Calculated properties

| Formula | Space group | System | Theory | Remark | Result | experimental value |
|---|---|---|---|---|---|---|
| Mg2ZnBi2 | #156 | - | DFT (PBEsol) | - | lowest optical phonon at the zone centre (negative if imaginary) 43.63 cm⁻¹ | - |
| InGaN2 | #156 | - | DFT (r2SCAN) | without LO-TO splitting | highest zone-center phonon 661 cm⁻¹ | - |
| Sr3As2 | #164 | - | DFT (PBEsol) | - | formation energy -1.11 eV per atom | Sr3As2 (phase not stated): formation enthalpy -147.3 kcal/mol (298 K) |
| TaMo | #227 | - | PBEsol+SOC | - | density of states within about 0.2 eV of the Fermi level 0.675 states/eV per atom; mean Fermi velocity 6.937 10⁵ m/s | - |
| Au4In7Pd | #215 | - | DFT (PBEsol) | - | formation energy -0.20 eV per atom | - |
| Y3Ir2Cu | #123 | - | DFT-LDA | doubtful | density of states within about 0.2 eV of the Fermi level 0.562 states/eV per atom | - |
| Ti2TaAu | Ama2 | - | DFT (PBEsol) | - | phonon-limited resistivity at 300 K 37.3 μΩ cm | - |
| BaBi2O4 | #166 | - | SevenNet-0+D3(BJ) (machine-learned potential) | without LO-TO splitting | highest zone-center phonon 657 cm⁻¹ | - |
| LaNiGa5 | #123 | - | hybrid DFT (HSE06) | - | calculated band gap 0.00 eV | - |
| Zr4CdAg | #123 | - | DFT (PBEsol) | without LO-TO splitting | highest zone-center phonon 188 cm⁻¹ | - |
| NbSi4GeC4 | #8 | - | DFT (r2SCAN) | without LO-TO splitting | highest zone-center phonon 833 cm⁻¹ | - |
| GaAl4As2N3 | #5 | - | DFT (r2SCAN) | - | mean distance from the As site to its 4 nearest neighbours 2.384 Å | - |
| MgLaAgP2 | Cm | - | DFT (PBEsol) | - | highest zone-centre vibration of the computed cell 313.4 cm⁻¹ | - |
| ZrHfZn | #107 | - | DFT (PBEsol) | - | volume 19.4 Å³ per atom | - |
| Mg3HgTe4 | #215 | - | DFT (PBEsol) | - | lowest optical phonon at the zone centre (negative if imaginary) 30.32 cm⁻¹ | - |
| MgO | #225 | +3.6% biaxial strain in the (110) plane | DFT (r2SCAN) | - | volume 9.8 Å³ per atom | unstrained MgO (Fm-3m): volume 9.44 Å³/atom (diffraction) |